Computed values

formula  space group  system  experimental value  theory  remark  result
wurtzite GaAs  P63mc  -  GaAs (F-43m): electron mass 0.068 m_e (Γ valley)  DFT-PBEsol  -  electron effective mass 0.02 electron masses
YZn$_5$  P6/mmm  -  volume 17.00 Å³/atom (diffraction)  AM05  -  volume 16 Å³ per atom
ordered In$_{0.5}$Ga$_{0.5}$P$_{0.5}$As$_{0.5}$  P3m1  (0001) in-plane biaxial strain of -2.4%  -  revPBE  doubtful: so small a gap may close between the k-points  calculated band gap 0.0 eV
InAl$_2$Sb$_3$  Cm  Cm ordered phase, 44% dissimilar pairs  -  vdW-DF  doubtful: it includes the strain energy of another functional's geometry  energy relative to the Cm order with 50% unlike pairs 5.064 meV/atom
CaCuF4  I4/mcm  on the lattice of CaFeF4  -  DFT-PBEsol  -  electron effective mass 2.67 electron masses
AsInS$_2$Te  Imm2  -  -  DFT-PBEsol  -  calculated smallest direct gap 0.180 eV
ordered Hf$_{0.5}$Zr$_{0.5}$Cl$_4$  P2  -  -  DFT (LDA)  -  electron effective mass 2.57 electron masses
HfWN$_2$  P$\bar{6}$m2  +3% uniaxial strain parallel to [1$\bar{1}$00]  -  DFT-PBE  -  calculated band gap 0.0 eV
cubic zinc(II) sulfide  -  at 2 GPa  ZnS (F-43m) at ambient pressure: volume 20.51 Å³/atom (diffraction)  DFT-PBEsol  -  volume 19 Å³ per atom
ordered Si$_{0.5}$Ge$_{0.5}$  P6$_3$/mmc  -  -  DFT (LDA)  doubtful: it includes the strain energy of another functional's geometry  energy relative to the Pmna structure 271.7 meV/atom
B2 muriate of potash  Pm$\bar{3}$m  -  KCl (rocksalt, Fm-3m): band gap 8.4 eV  B3PW91  -  calculated band gap 6.8 eV
In2AlP2As  P3m1  -1.5% biaxial strain in the (0001) plane  -  SevenNet-0 (machine-learned potential)  -  energy relative to the unstrained cell 4.140 meV/atom; mean in-plane stress, positive in tension -1.760 GPa
VTaO$_4$  Cmc2$_1$  -  -  DFT-r2SCAN  -  calculated band gap 1.2 eV
cubic lanthanum aluminum oxide  -  -  a = 3.79 Å (E2_1 (perovskite type), listed as cubic, diffraction); LaAlO3 (pseudocubic perovskite, R-3c): density 6.51 g/cm³ (single crystal, 298 K)  DFT-PBE  -  lattice constant a 3.811 Å; density 6.418 g/cm³; mean distance to the nearest neighbour 2.063 Å
α-PbO2-type titania  -  +1% uniaxial strain parallel to [001]  -  PET-MAD-S 1.6 (machine-learned potential)  -  lowest optical phonon at the zone centre (negative if imaginary) 122.2 cm⁻¹
TaVMoC$_2$  R3m  -  -  DFT-r2SCAN  -  density of states within about 0.2 eV of the Fermi level 0.617 states/eV per atom
SrPbHf$_2$O$_6$  I$\bar{4}$2m  -  -  DFT-PBEsol  -  volume 14 Å³ per atom
LuCuSn  P63mc  +1.6% biaxial strain in the (10-10) plane, other dimensions held  -  DFT-r2SCAN  -  calculated band gap 0.0 eV
magnesium ferrite  I4$_1$/amd  -  MgFe2O4 (P4122): volume 9.98 Å³/atom (diffraction)  SevenNet-0 (machine-learned potential)  doubtful  volume 11 Å³ per atom
NbWV$_2$O$_8$  Cmm2  under biaxial strain of +2.4% in the (100) plane, other dimensions fixed  -  DFT-PBEsol  -  density of states within about 0.4 eV of the Fermi level 0.478 states/eV per atom; spin polarisation near the Fermi level 26.63 %; largest spin moment on one atom 1.715 μB; energy relative to the unstrained cell 21.19 meV/atom; mean in-plane stress, positive in tension 10.85 GPa
Pb$_4$Sb$_2$O  I4/mmm  -  -  DFT-PBEsol  doubtful  density of states within about 0.2 eV of the Fermi level 0.141 states/eV per atom
WMoO6  P4mm  -  -  HSE06@PBE  -  calculated band gap 1.8 eV
Pb2CuHgO4  P4/mmm  -  -  MACE-MPA-0 (machine-learned potential)  -  lowest optical phonon at the zone centre (negative if imaginary) -100.8 cm⁻¹
zirconium(IV) chloride  P2/c  -3% uniaxial strain parallel to [100]  -  DFT (LDA)  -  calculated band gap 3.5 eV